Simulation summary

coesite (SiO2) (space group C2/c), +0.5% biaxial strain in the (010) plane / r²SCAN / static permittivity 5.0; vs expt.: unstrained SiO2 (amorphous, fused quartz): static permittivity 3.9 (at 1 MHz)
TiS (space group P63/mmc) / r²SCAN / volume 14.9 Å³/atom; vs expt.: volume 15.18 Å³/atom (diffraction)
akimotoite (MgSiO<sub>3</sub>) (space group R-3, #148) / GGA-PBEsol (remark: without LO-TO splitting) / top optical phonon 773 cm-1; vs expt.: highest zone-centre phonon 802 cm⁻¹ (powder, 293 K, Raman spectroscopy)
orthorhombic Au2 Sr1 Zn2 (space group Fmmm, #69) / MACE-MPA-0 (machine-learned potential) / volume 22.1 Å³/atom
rhombohedral Se3 Si1 Sn1 (space group R-3, #148) / r²SCAN (remark: doubtful: it relaxed to a cell whose proportions differ from the given one's by over 8%) / mean electron mass 0.71 m_e
RbScF2BrCl (space group I4/mmm) / GGA-PBEsol / volume 23.8 Å³/atom
cubic Hf1 Ir2 Sc1 (space group Fm-3m, #225) / AM05+SOC / density of states within about 0.2 eV of the Fermi level 0.761 states/eV per atom / mean Fermi velocity 4.600 10⁵ m/s
IrRhPt10 (space group I4/mmm) / r²SCAN / volume 15.1 Å³/atom
tetragonal Cu1 Zn2 (space group P4/nmm, #129) / HISS / computed band gap 0.00 eV
Mg2Zn2SnGeO8 (space group C2/m) / r²SCAN (remark: doubtful) / hole mass (harmonic mean over directions) 1.755 m_e
hexagonal Ba3 La1 (space group P-6m2, #187) / GGA-PBEsol / energy of formation 0.11 eV/atom
tetragonal In3 La1 Lu2 (space group P4/mmm, #123) / PET-OMat-S (machine-learned potential) / elastic constant C11 51.95 GPa / elastic constant C12 57.69 GPa / elastic constant C13 49.13 GPa / elastic constant C33 69.45 GPa / elastic constant C44 43.11 GPa
MgVI4 (space group P2/m) / PET-OMat-S+D3(BJ) (machine-learned potential) / volume 31.8 Å³/atom
Ga2SeS (space group P1) / HSE06+D3(BJ) / energy of formation -0.75 eV/atom
Cu3AsS4 (space group I-42m) / BEEF-vdW / density of states within about 0.2 eV of the Fermi level 0.110 states/eV per atom
rhombohedral As1 Cd1 In1 S1 (space group R3m, #160), uniaxial strain ε = +1.5% along [0001] / r2SCAN-L / energy relative to the unstrained cell 1.221 meV/atom / uniaxial stress, positive in tension 1.236 GPa
rhombohedral Au1 C1 Ti2 (space group R3m, #160) / rev-vdW-DF2 / computed band gap 0.00 eV
Sc2SbTe (space group R3m) / r²SCAN / phonon-limited resistivity at 300 K 56.8 μΩ cm
tetragonal As1 B2 Sb1 (space group P-4m2, #115), ε = -2.25% along [001], all other strain components zero / HSE / computed smallest direct gap 1.305 eV
monoclinic Sc6 Si1 Sn2 Te3 (space group C2/m, #12), P = 0.5 GPa / r²SCAN / longest distance from Sn to its first shell of neighbours 2.881 Å / change in volume -0.775 %
tetragonal ordered Mg<sub>0.75</sub>Zn<sub>0.25</sub>O (space group I-42m, #121) / GGA-PBEsol / volume 11.9 Å³/atom
tetragonal As2 Cu1 Ga3 Se2 (space group P-4m2, #115), P = 1.5 GPa / SCAN0 / volume 21.5 Å³/atom
tetragonal Be1 Ge2 N4 Zn1 (space group I-4, #82) / optPBE-vdW / mean electron mass 0.24 m_e
Ge7Si (space group Cm) / r2SCAN+D3(BJ) / volume 22.2 Å³/atom
hexagonal ordered ScTe<sub>0.5</sub>Se<sub>0.5</sub> (space group P-6m2, #187) / HSE (remark: doubtful: it includes the strain energy of another functional's geometry) / energy of formation -1.51 eV/atom
tetragonal Ag1 Au5 Cd2 (space group I4/mmm, #139) / r²SCAN / density 15.20 g/cm³ / mean distance to the nearest neighbour 2.931 Å / lattice constant a 5.925 Å / lattice constant c 8.199 Å / mean distance from Cd to its 12 nearest neighbours 2.942 Å
tetragonal Cd1 Na2 Se4 Si1 (space group I-42m, #121) / r²SCAN / lattice constant a 7.564 Å / lattice constant c 6.707 Å / density 4.347 g/cm³ / mean distance to the nearest neighbour 2.553 Å
rhombohedral Al3 Ga1 P2 Sb2 (space group R3m, #160), applied [11-20]–[1-100] shear of +2.4% / B3PW91 / computed band gap 0.80 eV
orthorhombic Cl4 Cs1 K1 Pd1 (space group Pmmm, #47) / GGA-PBEsol / static permittivity 5.2
geikielite (MgTiO3) (space group R-3) / DD-PBE0 / computed smallest direct gap 5.872 eV; vs expt.: band gap 3.7 eV (298 K)
GdSnAl3 (space group I4mm), on the lattice of GdGaAl3 / PBEsol+SOC / net moment 1.37 μB/atom
tetragonal Al1 K1 Te2 (space group I-42d, #122) / r²SCAN / static permittivity 10.1